Calculated properties

| compound | space group | system | theory | remark | result | experiment |
|---|---|---|---|---|---|---|
| FeB-type TiSi | Pnma | (010) surface, 9.1 Å film | PW91 | - | DOS near EF (about ±0.2 eV) 0.596 states/eV per atom | - |
| MoWS4 | - | neutral S-on-W antisite in a sheet, 36-atom cell | r²SCAN | - | ionisation energy 5.6 eV | - |
| BiSb3Se6 | - | neutral Se vacancy (site 1 of 6) in a sheet, 20 atoms per supercell | GGA-PBEsol | - | electron affinity χ 4.7 eV | - |
| NaAlGe | P4/nmm, tetragonal | (100)-oriented surface, film thickness 12.4 Å | optB86b-vdW | - | DOS near EF (about ±0.2 eV) 0.095 states/eV per atom | - |
| rhombohedral barium titanate | R3m, rhombohedral | Zr substitutional on Ti, +1% biaxial strain in the (0001) plane, 1/7 doping | GGA-PBE | doubtful: it includes the strain energy of another functional's geometry | energy of substitution -0.6 eV | - |
| WMoS2Te2 | Cm | - | r²SCAN+D3(BJ) | - | length of lattice vector a 13.30 Å; b-axis length 3.350 Å; unit-cell parameter c 5.804 Å; theoretical density 7.777 g/cm^3; average nearest-neighbour interatomic distance 2.514 Å; β angle of the conventional unit cell 98.37 ° | - |
| ZnS (zinc sulfide) | Cm, monoclinic | neutral S self-interstitial, Zn-rich environment, 30 atoms per supercell | GGA-PBEsol | - | formation energy 3.9 eV | - |
| ThCoGa4 | Cmcm, orthorhombic | - | r²SCAN | - | volume 18 A^3/atom | - |
| BiSbSe2Te | R3m, rhombohedral | 2D form, layer count 3 | HSE03 | - | calculated lowest direct bandgap 0.730 eV | bulk BiSbSe2Te (alloy, R-3m): band gap 0.26 eV (5 K, onset of infrared transmittance) |
| NbRuB | P-62m, hexagonal | S substitutional on B (9-fold site), 11.1% S doping | GGA-PBE | - | DOS near EF (about ±0.4 eV) 0.481 states/eV per atom | - |
| InGa2Al3P6 | Cm, monoclinic | - | PBE+D3(BJ) | doubtful: it includes the strain energy of another functional's geometry | formation energy per atom -0.4 eV per atom | - |
| H-phase Ti2AlN | - | S substitutional on N, sublattice concentration 1/8 | GGA-PBEsol | - | energy of substitution 2.6 eV | - |